Computed values

HSE06 predicts that SrMgBeAl2N4 (P2/m, No. 10) has a magnetic moment of 0.00 μB per atom.
an optimally tuned hybrid with spin-orbit coupling gives BiS2 (C2/m, No. 12) a calculated band gap of 1.21 eV. When it is measured, the optical gap is 1.1 eV (at an unstated temperature, by UV-Vis-NIR spectroscopy).
HSE06 predicts that CdO (F-43m, No. 216) has a volume of 16.3 Å³ per atom. Experiment gives CdO (Fm-3m) a volume of 12.95 Å³/atom (diffraction).
r2SCAN+rVV10 gives K8Ag4InAl3As8 (P222, No. 16) (temperature: 300) a lattice thermal conductivity in its best direction at 300 K by the Boltzmann equation in r2SCAN of 1.05 W/(m K), a mean lattice thermal conductivity with one isotope of each element at 300 K by the Boltzmann equation in r2SCAN of 0.79 W/(m K), a share of the heat-carrying phonons' scattering that is by four-phonon collisions at 300 K by the Boltzmann equation in r2SCAN of 12.0 %, a free path beyond which half of the heat is carried at 300 K by the Boltzmann equation in r2SCAN of 22.4 nm, a lattice thermal conductivity along a at 300 K by the Boltzmann equation in r2SCAN of 0.74 W/(m K) and a lattice thermal conductivity along b at 300 K by the Boltzmann equation in r2SCAN of 0.57 W/(m K).
DD-r2SCANH with spin-orbit coupling predicts that Mg2AlNbO6 (R3, No. 146) has an excess of the least direct gap over the band gap by DD-r2SCANH of 0.23 eV.
Boltzmann equation in r2SCAN predicts that ZnInAlO4 (Cmcm, No. 63) has a share of the lattice thermal conductivity that is tunnelling between modes at 300 K by the Boltzmann equation in r2SCAN of 2.00 %, a ratio of the best direction's lattice thermal conductivity to the worst's at 300 K by the Boltzmann equation in r2SCAN of 1.45, a lattice thermal conductivity in its worst direction at 300 K by the Boltzmann equation in r2SCAN of 14.29 W/(m K), a mean width of the phonons, as a share of their frequency, in r2SCAN at 300 K of 1.5 % and a mean lattice thermal conductivity at 300 K by the Boltzmann equation in r2SCAN of 17.09 W/(m K).
r2SCAN predicts that the (11-20) surface of W2Si3O12 (R-3c) has a surface energy of 1.08 J/m².
HSE06 predicts that Na2SO3 (P-3, No. 147) has a calculated band gap of 6.36 eV.
r2SCAN with the gap of HSE06, with independent particles predicts that LiVN2 (I-42d, No. 122) has a film's extinction coefficient k at 248 nm of 1.54 and a film's refractive index n at 248 nm of 2.24.
r2SCAN gives the (310) surface plane of In18O19 (Imm2, No. 44) a surface energy of 0.65 J/m².
r2SCAN+rVV10 predicts that LiScS2 (P63mc, No. 186) (temperature: 300, grain: 20) has a lattice thermal conductivity in its best direction at 300 K by the Boltzmann equation in r2SCAN of 14.45 W/(m K), a mean lattice thermal conductivity with one isotope of each element at 300 K by the Boltzmann equation in r2SCAN of 11.64 W/(m K), a share of the heat-carrying phonons' scattering that is by four-phonon collisions at 300 K by the Boltzmann equation in r2SCAN of 7.8 %, a free path beyond which half of the heat is carried at 300 K by the Boltzmann equation in r2SCAN of 35.6 nm, a lattice thermal conductivity along a at 300 K by the Boltzmann equation in r2SCAN of 14.45 W/(m K) and a lattice thermal conductivity along b at 300 K by the Boltzmann equation in r2SCAN of 14.45 W/(m K).
r2SCAN gives the (11-21) surface of LuPtSn (P-62m) a surface energy of 1.14 J/m².
r2SCAN with independent particles and r2SCANh's gap, where absorption reaches 1 per μm gives Zn3Ti4Mo3O20 (P2/c) (gap: own, wavelength: 589, thickness: 500) a photon energy at which absorption reaches 1 per μm of 3.73 eV.
r2SCAN gives Mg4ZnTi15N20 (P4/m, No. 83) a volume of 9.5 Å³ per atom.
r2SCAN+U predicts that TiV2O7 (P1, No. 1) has a magnetic moment of 0.00 μB per atom.
r2SCAN predicts that BaCuAg (P-6m2) has a calculated band gap of 0.00 eV.